{"formula": "Ba2LaNbO6", "sg": "I4/m", "case": "-1.6% uniaxial strain along [100]", "measured": "unstrained Ba2LaNbO6 (C2/m): volume 15.61 Å³/atom (300 K, diffraction)", "xc": "DFT (PBEsol)", "volume [Å³ per atom]": 16}
{"formula": "delafossite YCuO2", "sg": "R-3m", "case": "+1.5% shear strain between [11-20] and [1-100]", "xc": "DFT (PBEsol)", "lowest optical phonon at the zone centre (negative if imaginary) [cm⁻¹]": 121.6}